First-principles data

Task: estimate the MEAM (force field) result for alpha-Ti [P63/mmc] (+0.8% biaxial strain in the (0001) plane).
Answer: volume 18 Å³ per atom
In experiments on unstrained Ti (P63/mmc), the volume is 17.64 Å³/atom (diffraction).